Al2AsP in No. 59, SL with (m, n) = (4, 4) by PBE => formation energy from the elements -0.27 eV per atom
Mo in Im-3m by LDA => V/N 15.0 Å³/atom [expt.: volume 15.57 Å³/atom (diffraction)]
antiperovskite CdCNi3 by LDA (remark: doubtful: it includes the strain energy of another functional's geometry) => formation energy from the elements -0.03 eV per atom
barium silver arsenide (BaAgAs) in No. 194 by r2SCAN => computed energy band gap 0.33 eV
CeYCu2Zn2P4 in No. 7, SL with (m, n) = (2, 2) by PBE => mean interatomic distance between cerium and its 12 nearest neighbouring atoms 3.117 angstrom, mean interatomic distance between yttrium and its 12 nearest neighbouring atoms 3.104 angstrom
CrPCl, isolated sheet, parallel bilayer, P-on-Cl stacking by vdW-DF-C09 (remark: doubtful) => WF 6.31 eV
HfZrTaNbS8 in P2/m, 1 + 1 superlattice by LDA (remark: doubtful) => mean density of states in a window of roughly ±0.4 eV centred on EF 0.374 states/eV per atom
Hf2SSeTe2 in No. 156 by PBE+D3(BJ) => formation energy from the elements -1.15 eV per atom